Computed values

1. Rh3Al [P4/mbm], neutral Rh-on-Al antisite, 32-atom cell, Al-rich: optPBE-vdW (remark: doubtful: it includes the strain energy of another functional's geometry) E_form 3.26 eV
2. Zr4RuPd [P4/mmm], neutral Pd-on-Ru antisite, 24-atom cell: r²SCAN+SOC density of states within about 0.4 eV of the Fermi energy 0.744 states/eV per atom
3. rhombohedral molybdenum palladium selenide Mo3PdSe8 [R-3, No. 148]: HSE06 hybrid DFT cell volume per atom 20.0 A^3/atom
4. tetragonal intermetallic TiTaCu (100) [P4/nmm, No. 129], film 9.5 angstroms in thickness: EAM (force field) surface formation energy 1.88 J/m²
5. monoclinic SbSe [C2/m, No. 12], isolated sheet, 1-layer slab: r²SCAN+D3(BJ) ⟨dNN⟩ 2.657 Å, thickness d from the bottommost to the topmost atom 3.918 Å, lattice constant a 3.927 Å, b 4.214 Å
6. tetragonal calcium ruthenium oxide CaRuO4 [I41, No. 80], neutral missing Ca atom, vs. pure elements, 24 atoms/cell: MACE-MPA-0 (machine-learned potential) E_form 6.47 eV
7. orthorhombic intermetallic Pd3Ag4 [Immm, No. 71]: DFT (PBEsol) density of states within about 0.2 eV of the Fermi energy 0.364 states/eV per atom, VRH shear modulus G 49.61 GPa, E_Hill 134.2 GPa, νH 0.353, aggregate compressional wave velocity VP 4.378 km/s, transverse elastic wave velocity in the polycrystal 2.088 km/s
8. YCo2BGe, (100) film, about 7 Å thick (on the ordered crystal's own axes), with Ni for the outermost Co: r2SCAN meta-GGA density of states within about 0.2 eV of the Fermi energy 0.594 states/eV per atom
9. orthorhombic Ti3SiO [Cmcm, No. 63], substitutional Ge impurity at the Si site, substitution level 1/6: MACE-MPA-0 (machine-learned potential) substitution energy 0.27 eV
10. orthorhombic indium gallium antimonide InGa7Sb8 [Fmm2, No. 42], substitutional Al impurity at the Ga site (site 3 of 3), 7.14% Al doping: HSE06 hybrid DFT calculated largest gap near EF 0.701 eV, calculated gap between the highest occupied and lowest unoccupied levels 0.701 eV
11. tetragonal intermetallic Co2NiCu (100) [I-4m2, No. 119], film 7.0 angstroms in thickness: HSE06 hybrid DFT density of states within about 0.2 eV of the Fermi energy 0.150 states/eV per atom, spin polarization near the Fermi level 14.13 %, max. atomic spin moment ms 2.197 Bohr magnetons
12. trigonal Hf3AlCN [P-3m1, No. 164], neutral Hf self-interstitial, vs. pure elements, 48 atoms/cell: optB88-vdW (remark: doubtful: it includes the strain energy of another functional's geometry) E_form 2.18 eV
13. monoclinic cobalt palladium arsenide CoPdAs6 (100) [C2/m, No. 12], film 8.4 angstroms in thickness: SG4 (remark: doubtful: it includes the strain energy of another functional's geometry) surface formation energy 0.91 J/m²
14. MoO2, (111) film, about 8 Å thick, with Se for the outermost O: DFT (PBEsol) ⟨dNN⟩ 2.190 Å, thickness d from the bottommost to the topmost atom 8.811 Å, dNN between a substituted site and the rest of the film 2.598 Å
15. rhombohedral scandium aluminum nitride Sc4Al3N7 [R3m, No. 160]: DFT-LDA (remark: doubtful: it includes the strain energy of another functional's geometry) formation enthalpy -1.94 eV per atom
16. monoclinic Li2Ga2SeTe3 [C2, No. 5]: r2SCAN meta-GGA formation enthalpy -0.82 eV per atom
17. vanadium molybdenum niobium sulfide VMoNbS6, neutral missing S atom (next to 1 Mo and 2 Nb) in a sheet, 27 atoms per supercell: DFT-LDA calculated largest gap near EF 0.623 eV, calculated gap between the highest occupied and lowest unoccupied levels 0.064 eV
18. tetragonal barium cobalt nickel phosphide BaCoNiP2 [I-4m2, No. 119]: rMS-RPBEl density of states within about 0.2 eV of the Fermi energy 0.839 states/eV per atom
19. AlZrTaO6 [P42nm], neutral O interstitial, 36-atom cell, from the pure elements: DFT-LDA (remark: doubtful: it includes the strain energy of another functional's geometry) E_form 0.61 eV
20. Ag3PSe4 [Pmn21], Bi substituting for Ag (site 2 of 2), 1 in 12: r²SCAN+rVV10 (remark: doubtful: it includes the strain energy of another functional's geometry) substitution energy 0.64 eV
21. monoclinic B5As3Sb2 [C2, No. 5]: DFT (PBEsol) calculated largest gap near EF 0.911 eV, calculated gap between the highest occupied and lowest unoccupied levels 0.911 eV
22. Ca3Cu3Ga6SnSi2 [C2]: PET-OMAD-S (machine-learned potential) cell volume per atom 18.3 A^3/atom
23. hexagonal intermetallic Au3Cu2Zn3 [P-62m, No. 189], substitutional Ga impurity at the Au site, substitution level 1/9: DFT (PBEsol) density of states within about 0.4 eV of the Fermi energy 0.277 states/eV per atom
24. Ca2Ni3P4 [P-4m2], neutral P vacancy (3-fold site), 36-atom cell, from the pure elements: N12 (remark: doubtful: it includes the strain energy of another functional's geometry) E_form 1.97 eV
25. rhombohedral La2GeI2 [R-3m, No. 166]: HISS calculated smallest direct gap 0.932 eV, hole effective mass (harmonic mean over directions) 0.719 m0
26. tetragonal Sr2LaCoMnO7 [I4mm, No. 107], neutral missing O atom (next to 1 Co), 48 atoms per supercell: DFT (PBEsol) average outward relaxation of the first-neighbor shell around the defect 0.090 Å, largest atomic shift in the host crystal 0.158 Å
27. KTaN2 [I-42d]: DSH calculated largest gap near EF 4.267 eV, calculated gap between the highest occupied and lowest unoccupied levels 4.267 eV [expt.: KTaN2 (Pbca): band gap 2.5 eV (powder, diffuse reflectance)]
28. monoclinic intermetallic Zr2VCo2Cu [C2/m, No. 12]: DFT (PBEsol) density of states within about 0.4 eV of the Fermi energy 1.090 states/eV per atom, VRH shear modulus G 73.26 GPa, E_Hill 193.1 GPa, max. Γ phonon freq. (computed cell) 307.1 cm-1, excess enthalpy over a mechanical mixture of R-3m Zr2VCo3 and R-3m Zr2VCu3 22.43 meV atom⁻¹, νH 0.318
29. tetragonal UCuPO (100) [P4/nmm, No. 129], film 5.6 angstroms in thickness: HSE06 hybrid DFT max. atomic spin moment ms 1.756 Bohr magnetons
30. monoclinic In3Ga5P7As [Cm, No. 8], substitutional Cd impurity at the Ga site (site 2 of 5), substitution level 1/10: DFT-LDA calculated largest gap near EF 0.588 eV, calculated gap between the highest occupied and lowest unoccupied levels 0.000 eV
31. orthorhombic Sn4Sb2TeSe [Fmm2, No. 42], neutral missing Sb atom, 32 atoms per supercell: r2SCAN meta-GGA density of states within about 0.4 eV of the Fermi energy 0.362 states/eV per atom
32. Bi2Te3-type indium sesquitelluride [R-3m, No. 166], substitutional Ga impurity at the In site, substitution level 1/14: PET-OMat-S (machine-learned potential) (remark: doubtful: it includes the strain energy of another functional's geometry) substitution energy 0.28 eV